Simulation summary

Calculations on KScTe2 (space group P63/mmc) with PBEsol yield a CBM effective mass of 0.59 m_0.

With HSE06, we obtain for Zr2N (space group No. 58) a volume per atom of 16 Å^3/atom.

Calculations on diindium selenide (In2Se) (space group No. 164) with r²SCAN (remark: without LO-TO splitting) yield a highest-frequency Γ mode without LO–TO splitting of 124 cm^-1.

Calculations on InGa2BP4 (space group R3m) (+0.5% biaxial strain in the (0001) plane) with PET-OMat-S (machine-learned potential) (remark: without LO-TO splitting) yield a highest-frequency Γ mode without LO–TO splitting of 707 cm^-1.

With PBEsol, we obtain for LaNiSiN (space group No. 129) a volume per atom of 15 Å^3/atom.

With PET-OMat-S (machine-learned potential), we obtain for ordered In0.5Ga0.5 (space group No. 123) (remark: doubtful: it relaxed to a cell whose proportions differ from the given one's by over 8%) a volume per atom of 23 Å^3/atom.

With r²SCAN, we obtain for RbCsSc2Te4 (space group P-6m2) a formation energy per atom of -1.5 eV per atom.

Calculations on IrGe (space group No. 194) with rev-vdW-DF2 yield a volume per atom of 17 Å^3/atom. When IrGe (Pnma) is measured, the volume is 15.37 Å³/atom (diffraction).